DFT results

According to PBEsol+DMFT, orthorhombic Ir$_3$Co$_4$ (space group Imm2) (remark: not the ground state) has a computed VBM–CBM gap of 0.00 eV.
According to WC, cubic Mn$_2$CoMg (space group F-43m) (on the lattice of Mn2CoAl) (remark: doubtful) has a magnetic moment of 0.27 μB per atom.
According to GGA-PBEsol, cubic NbVBr$_6$ (space group Fm-3m) has a N(E) within ~0.2 eV of E$_F$ of 0.668 states/eV per atom, a spin polarization ratio near the Fermi energy of -28.74 % and a highest spin moment of any atom of 2.150 μ_B.
At the PET-MAD-S 1.6 (machine-learned potential) level, KAuCdSe2 (space group P2/c) (remark: without LO-TO splitting) shows a highest optical phonon frequency at Γ of 231 cm⁻¹.
At the GGA-PBEsol level, rhombohedral Pb$_3$NiO$_4$ (space group R-3c) shows a highest spin moment of any atom of 1.259 μ_B.
According to OFR2, Bi2Te3-type In$_2$Te$_3$ (+0.75% uniaxial strain along [11-20]) has a N(E) within ~0.2 eV of E$_F$ of 0.261 states/eV per atom.
At the EAM (force field) level, tetragonal Au$_3$Ag (space group I4/mmm) shows an elastic stiffness coefficient c$_{44}$ of 48.43 GPa, a ν$_H$ of 0.405, a longitudinal sound velocity v$_l$ (polycrystalline) of 3.392 km/s, a polycrystalline transverse sound velocity of 1.356 km/s and a Debye temperature derived from elastic moduli of 178.6 K.
According to GGA-PBEsol, orthorhombic La$_4$Au$_3$Li (space group Pmm2) has a N(E) within ~0.2 eV of E$_F$ of 0.985 states/eV per atom.
At the GGA-PBEsol level, monoclinic Nb$_2$AsP (space group Cm) (+3% uniaxial strain along [001], other dimensions held) shows a N(E) within ~0.4 eV of E$_F$ of 0.287 states/eV per atom, a strain energy of 13.29 meV per atom and a uniaxial tensile stress (negative in compression) of 8.788 GPa.
At the r2SCAN+D3(BJ) level, monoclinic C$_{16}$H$_6$Cl$_2$N$_4$ (space group P2$_1$/c) shows a lattice parameter along the a axis of 3.735 Å, a b-axis length of 19.19 Å, a c lattice constant of 8.973 Å, a calculated density of 1.724 g/cc, a nearest-neighbor distance averaged over all atoms of 1.253 Å and an interaxial angle β in the conventional cell of 103.1 °.
According to GGA-PBEsol, monoclinic NbW$_2$Mo$_4$ (space group C2/m) (-1.6% uniaxial strain along [001]) has a cell volume per atom of 15.6 Å³ per atom.
At the GW (G0W0 from PBEsol) level, KScIn2Br6 (space group R3) (at 6 GPa) shows a computed VBM–CBM gap of 3.80 eV.
At the r²SCAN level, TiS (space group P-6m2) (at 8 GPa) shows a N(E) within ~0.2 eV of E$_F$ of 0.149 states/eV per atom.
At the GGA-PBEsol level, cubic DyCuPb (space group F-43m) shows a B$_0$ of 66 GPa.
According to r2SCAN+D3(BJ), monoclinic MgGeO$_3$ (space group P2$_1$/m) (at 1 GPa) has a harmonic mean of the directional hole effective masses of 3.780 m0.
According to r2SCAN+D3(BJ), trigonal HfPt$_2$S$_6$ (space group P-31m) has a computed direct band gap of 1.412 eV.
According to r²SCAN, triclinic SrVSbO$_6$ (space group P-1) (P-1 order with 67% unlike pairs) (remark: doubtful) has a harmonic mean of the directional hole effective masses of 2.296 m0.
According to HSE06+D3(BJ), orthorhombic ZrSPo (space group Pnma) (+3% uniaxial strain along [100]) has a computed VBM–CBM gap of 0.00 eV.
At the GGA-PBEsol level, tetragonal Cr$_4$Fe (space group I4/m) shows a ΔE$_f$ of 0.08 eV atom⁻¹.
According to r²SCAN, tetragonal FeCo$_5$Ga$_4$ (space group P4/mmm) (+1.6% biaxial strain in the (100) plane, other dimensions held) (remark: doubtful) has a magnetic moment of 0.54 μB per atom.
Experimentally, Ni2GeO4 (Fd-3m) has an ordered moment of 2.2 μB (spinel, for Ni, neutron diffraction). According to LDA+SOC, cubic Ni$_2$GeO$_4$ (space group Fd-3m) has a highest spin moment of any atom of 1.509 μ_B and a maximum absolute m$_{orb}$ over all atomic sites of 0.173 μ_B.
At the MS1 level, tetragonal Ag$_3$GaTe$_4$ (space group I-42m) shows a N(E) within ~0.2 eV of E$_F$ of 0.641 states/eV per atom.
At the OFR2 level, CsAuTeSe2 (space group C2/c) shows a cell volume per atom of 32.8 Å³ per atom.
When TiIrGe (Pnma) is measured, the Debye temperature is 399 K (polycrystal, calorimetric, T^3 term of low-temperature specific heat). At the r²SCAN level, TiIrGe (space group P-6m2) shows a Debye temperature derived from elastic moduli of 359.4 K.